- ScH2F (P4/mmm): PBEsol volume 15.0 Å³/atom
- ZrN (P63/mmc): AM05 volume 11.7 Å³/atom; vs measured: ZrN (Fm-3m): volume 11.99 Å³/atom (diffraction)
- zinc-blende SiC: PBE volume 10.5 Å³/atom; vs measured: volume 10.35 Å³/atom (diffraction)
- SbBN2 (R3): PBE+D3(BJ) volume 15.4 Å³/atom